First-principles data

GeSe2 (space group I-42d) was studied in rVV10 (remark: doubtful: it relaxed to a cell whose proportions differ from the given one's by over 8%), where its conduction-band effective mass equals 0.49 m_0. InGa7Se7S (space group P3m1) was studied in PET-OMat-S+D3(BJ) (machine-learned potential), where its atomic volume equals 24.7 Å³/atom. Within r2SCAN+rVV10, Y2Zn2Tl intermetallic (space group P4/mbm) is found to have an enthalpy of formation of -0.45 eV/atom. Within r²SCAN, NbMoIr6 (space group P-6m2) (+0.8% uniaxial strain along [1-100]) (remark: doubtful: the average over energy may be far from the value at the Fermi level itself, and can even change the other way) is found to have an average DOS within approximately ±0.2 eV of the Fermi level of 0.468 states/eV per atom. Within HSE06, La4PTe3 (space group Cmmm) (remark: doubtful: it includes the strain energy of another functional's geometry) is found to have an enthalpy of formation of -1.86 eV/atom. ordered In0.5Al0.5O (space group Cm) was studied in r²SCAN (remark: doubtful: it relaxed to a cell whose proportions differ from the given one's by over 8%), where its conduction-band effective mass equals 0.41 m_0. Within PBEsol, SC16 GaAs is found to have a theoretical Vickers hardness (Hv, empirical model) of 6.666 GPa, an aggregate compressional wave velocity VP of 4.690 km s⁻¹, a S-wave velocity of the polycrystalline material of 2.765 km s⁻¹ and a ΘD (elastic) of 331.7 K. In experiments on GaAs (F-43m), the longitudinal speed of sound is 5.2 km/s (293 K) and the transverse speed of sound is 3.35 km/s (single crystal, 300 K, piezoelectrically active shear mode). In experiments on GaAs (phase not stated), the Knoop hardness is 750 kgf/mm², or 7.35 GPa (single crystal, 25 g indentation load) and the Debye temperature is 359 K (150 K, calorimetric). Within r²SCAN, Nb2Co7 (space group C2/m) (-1.6% biaxial strain in the (100) plane) is found to have a net magnetic moment μ of 0.98 μ_B/atom. Y3PtZn2 intermetallic (space group P-3m1) was studied in AM05 (remark: doubtful: it includes the strain energy of another functional's geometry), where its enthalpy of formation equals -0.62 eV/atom. V2NiAl2B2 (vanadium nickel aluminum boride) (space group Cmmm) (-1% biaxial strain in the (001) plane) was studied in PBEsol, where its atomic volume equals 10.4 Å³/atom. RbCrS2 (space group C2/c) was studied in PET-OMat-S (machine-learned potential) (remark: doubtful: it relaxed to a cell whose proportions differ from the given one's by over 8%), where its enthalpy of formation equals -0.93 eV/atom. BaMgAu2Zn (space group F222) (I-4m2 order) was studied in r²SCAN, where its average DOS within approximately ±0.4 eV of the Fermi level equals 0.443 states/eV per atom. Sr2CuNi3P4 (strontium copper nickel phosphide) (space group P-4m2) was studied in PET-OMat-S (machine-learned potential), where its bulk modulus B equals 98 GPa. Within PBEsol, ZrSiC2 (space group P63mc) is found to have a conduction-band effective mass of 0.21 m_0. ScAg5As (scandium silver arsenide) (space group P4/mmm) was studied in LDA, where its atomic volume equals 18.2 Å³/atom. CoAg2Cu2 (space group I4/mmm) (+2% biaxial strain in the (001) plane, other dimensions held) was studied in LDA (remark: doubtful), where its magneto-crystalline anisotropy energy per atom (positive values indicate an easy axis) equals 0.046 meV/atom and its magnetocrystalline anisotropy energy density (positive for an easy axis) equals 0.552 MJ/m³. Within vdW-DF2, Ta2Ru4NiPt (space group P4/mmm) is found to have an average DOS within approximately ±0.2 eV of the Fermi level of 0.829 states/eV per atom. Within HSE03, Sn3S5Te (space group P31m) is found to have a theoretical energy gap of 1.48 eV. Pb3SSe2 (space group C2/c) was studied in PET-OMAD-S (machine-learned potential), where its enthalpy of formation equals -0.53 eV/atom. Within r2SCAN+SOC, Na3InCl6 (sodium indium chloride) (space group R3) (at 1 GPa) is found to have a theoretical direct band gap of 4.414 eV. Within TPSSh, NaMoIn2F6 (sodium molybdenum indium fluoride) (space group P4/mmm) (P4/mmm order with 33% unlike pairs) is found to have a theoretical energy gap of 1.98 eV. Within r²SCAN, PuGe3 (space group P4/mmm) is found to have a theoretical energy gap of 0.00 eV. RuMoS4Cl (space group P4/nmm) was studied in r2SCAN+rVV10 (remark: without LO-TO splitting), where its highest optical phonon frequency at Γ equals 518 cm-1. Within rMS-RPBEl, CdSn4Se5 (space group I4/m) (remark: doubtful: the gap is so narrow that the bands may be crossed or inverted) is found to have a theoretical direct band gap of 0.281 eV. Within MEAM (force field), TiNi3 (space group Pmmn) (at 10 GPa) is found to have an atomic volume of 11.4 Å³/atom. In experiments on TiNi3 (P63/mmc) at ambient pressure, the volume is 11.67 Å³/atom (diffraction). InAl2AsSb2 (space group Cm) was studied in PBEsol, where its conduction-band effective mass equals 0.06 m_0. Within HSE06+D3(BJ), C10H8BrN3O2 (space group P21/m) (+2% biaxial strain in the (001) plane, other dimensions held) is found to have a theoretical direct band gap of 3.413 eV. Within MACE-MPA-0 (machine-learned potential), Al5B2P2As5 (space group R3m) (+1% biaxial strain in the (0001) plane) is found to have an atomic volume of 20.2 Å³/atom. Within LDA, MoTlOCl4 (space group C2) is found to have a theoretical energy gap of 0.00 eV. Within HSE06, Ga4SnSb2Te (space group Fmm2) (Fmm2 order) (remark: doubtful: it includes the strain energy of another functional's geometry) is found to have an enthalpy of formation of -0.21 eV/atom. Within PBEsol, SrCaSnPbTe4 (space group P2/m) (+2% uniaxial strain along [010]) is found to have a theoretical energy gap of 1.10 eV. Within PBEsol, Cu2SnTe3 (copper tin telluride) (space group Imm2) is found to have an enthalpy of formation of -0.09 eV/atom. When Cu2SnTe3 (phase not stated) is measured, the formation enthalpy is -118.7 kJ/mol (298 K, EMF).